First-principles data

DFT (r2SCAN) run on hexagonal Li4IrAuIn2 (space group P-6m2) finished: D_calc = 7.476 g cm⁻³, ⟨d_NN⟩ = 2.566 Å, lattice parameter along the a axis = 4.635 Å, length of lattice vector c = 7.720 Å, average Li-site bond length (11 nearest neighbors) = 2.900 Å
DFT (PBEsol) run on orthorhombic AlCoNiCu (space group Pmmm) finished: D_calc = 7.772 g cm⁻³, ⟨d_NN⟩ = 2.449 Å, lattice parameter along the a axis = 3.160 Å, length of lattice vector b = 3.743 Å, length of lattice vector c = 3.761 Å, average Al-site bond length (12 nearest neighbors) = 2.519 Å
hybrid DFT (HSE06) run on CoAl2SeO8 (space group Cmmm) finished: total magnetic moment per atom = 0.08 μ_B/atom
DFT (PBEsol) run on cubic SnHg3S4 (space group P-43m) finished: average volume per atom = 27.1 A^3/atom
hybrid DFT (HSE06) run on BaIrPtO6 (space group P312), +0.5% biaxial strain in the (0001) plane finished: calculated band gap E_g = 1.06 eV
DFT (r2SCAN) run on reidite (ZrSiO4) (space group I41/a), +0.75% biaxial strain in the (110) plane finished: average volume per atom = 10.0 A^3/atom; vs experimental value: unstrained ZrSiO4 (I41/a): volume 9.81 Å³/atom (diffraction)
DFT (PBEsol) run on orthorhombic VPd2 (space group Immm), +1% (010) biaxial strain finished: electronic density of states near the Fermi level (within about 0.2 eV) = 0.837 states/eV per atom, average Fermi velocity = 3.913 10⁵ m/s, strain energy = 1.761 meV atom⁻¹, ⟨σ_∥⟩ (tension positive) = 1.874 GPa
HISS+SOC run on trigonal Ta3MoN2 (space group P3m1), +1.5% (0001) biaxial strain finished: calculated band gap E_g = 0.00 eV